PBE gives MnFe2Co2 in Fmmm, No. 69 (-1% biaxial strain in the (001) plane) a net spin moment of 1.77 Bohr magnetons per atom.
PBEsol predicts that a free-standing 2D crystal of Al2TeSe (remark: doubtful) has an EA of 3.74 eV.
In the lab, unstrained MgSiO3 (R-3) shows a highest zone-centre phonon of 802 cm⁻¹ (powder, 293 K, Raman spectroscopy). PBE gives LiNbO3-type MgSiO3 (+2.4% biaxial strain in the (0001) plane) (remark: without LO-TO splitting) a highest optical phonon frequency at Γ of 773 cm⁻¹.
MEAM (force field) predicts that Co3Cu2 in P3m1, No. 156 (-2% biaxial strain in the (0001) plane) has a volume per atom of 11.2 A^3/atom.
SevenNet-0 (machine-learned potential) gives WMo2N3 in C2/m, No. 12 a frequency of the lowest Γ-point optical mode (negative values denote imaginary frequencies) of 62.22 cm⁻¹.
PBEsol gives KLaC2O6 in Cm, No. 8 a calculated band gap of 4.09 eV.
MACE-MPA-0 (machine-learned potential) gives InSc2AlN4 in P-4m2, No. 115 (-2.25% uniaxial strain along [100], other dimensions held) an E_strain of 5.661 meV per atom and a tension-positive uniaxial stress of -5.968 GPa.
PET-OMAD-S (machine-learned potential) gives Ti3PtSi4 in Pm, No. 6 a volume per atom of 14.4 A^3/atom.